Task: estimate the DFT (r2SCAN) result for Mg3MnTe4 (space group P-43m).
Answer: bulk modulus B 38 GPa

Task: estimate the r2SCAN+U+rVV10 result for Sr2CuO3Cl (space group P4/nmm).
Answer: magnetic moment 0.00 μ_B/atom

Q: What does r2SCAN+rVV10 give for ZnInAsTe (space group Pmn21) (temperature: 300)?
A: The κL along c at room temperature (r2SCAN-BTE) is 10.92 W/(m·K).

Q: What does full matrix elements in PBEsol, on HSE06's bands give for Ba2SnSe2S2 (space group Ama2)?
A: The mobility of electrons from a full-matrix-element calculation is 35 cm2/V·s and the full-matrix-element hole mobility is 14 cm2/V·s.

Q: What does DFT (r2SCAN) give for the (112) surface of ScAlO3 perovskite (space group Pnma)?
A: The IP is 6.84 eV.

In the lab, LaP2 (Cc) shows a volume of 22.77 Å³/atom (diffraction).
Q: What does DFT (r2SCAN) give for LaP2 (space group Cc)?
A: The atomic volume is 23.3 Å³ per atom.

Q: What does DFT (r2SCAN) give for SrDy2O4 (space group Pnma) (remark: 4f moments left out)?
A: The magnetic moment is 0.00 μ_B/atom.

Q: What does r2SCAN's bands fitted to HSE06's (with spin-orbit coupling) give for Cd2TeS (space group P3m1)?
A: The E_CBM − E_VBM of the bands used (HSE06+SOC) is 0.60 eV.

Q: What does the Boltzmann equation for a metal (r2SCAN, scaled by Ziman's formula, with PBEsol's spin-orbit correction) give for Hf2Ta2C3 (space group R-3m) (spin-orbit: if heavy)?
A: The ρph(77 K) from Ziman's formula (r2SCAN, with any SOC correction) is 2.27 μΩ·cm.

Q: What does DFT (r2SCAN) give for SrCaAl4 (space group F-43m)?
A: The r2SCAN superconducting coherence length in the clean limit is 1962 nm, the London magnetic penetration depth of the defect-free crystal from r2SCAN is 42 nm, the electron–phonon coupling constant times mean square phonon energy in r2SCAN is 231 meV² and the Allen-Dynes logarithmic average frequency ωln calculated with the r2SCAN functional is 21.9 meV.

Task: estimate the DFT (r2SCAN) result for AcHgIn (space group C2/m).
Answer: density ρ 10.12 g/cm^3, energy above the convex hull of competing phases 35 meV/atom, atomisation energy per atom 2.74 eV atom⁻¹ and total density of states (TDOS) at EF 0.49 per eV per atom

Task: estimate the DFT (r2SCAN) result for ordered CuAlSe0.5S1.5 (space group C2).
Answer: aa component of the lattice thermal conductivity tensor at room temperature (BTE with r2SCAN force constants) 6.30 W/(m·K), lattice thermal conductivity along the b axis at room temperature (BTE, r2SCAN) 5.76 W/(m·K), κL along c at room temperature (r2SCAN-BTE) 6.20 W/(m·K), Λ at κ_cum/κL = 0.5 (r2SCAN phonon BTE, 300 K) 199.3 nm, isotopically pure average lattice thermal conductivity at room temperature (r2SCAN, BTE) 6.11 W/(m·K) and four-phonon scattering fraction for heat-carrying modes at room temperature from the Boltzmann transport equation with r2SCAN 11.8 %

Task: estimate the DD-RSH-CAM with spin-orbit coupling result for Li3SbS4 (space group Pmn21).
Answer: computed E_gap 4.42 eV

Task: estimate the DFT (r2SCAN) result for TaGa2 (space group Pnma).
Answer: density ρ 11.17 g/cm^3, energy above the convex hull of competing phases 18 meV/atom, atomisation energy per atom 4.78 eV atom⁻¹ and total density of states (TDOS) at EF 0.31 per eV per atom

Q: What does DFT (r2SCAN) give for SrAl4O7 (space group C2/c)?
A: The electronic dielectric constant is 2.66, the minimum optical vibrational frequency is 100 cm^-1, the wavenumber of the highest vibrational mode at the Brillouin zone center with TO–LO splitting is 1016 cm^-1 and the dielectric factor 1/ε∞ − 1/ε0 in the Fröhlich coupling is 0.237.

Q: What does DFT (r2SCAN) give for SrZnBr4 (space group I41/a)?
A: The density ρ is 4.33 g/cm^3, the energy above the convex hull of competing phases is 17 meV/atom and the atomisation energy per atom is 3.14 eV atom⁻¹.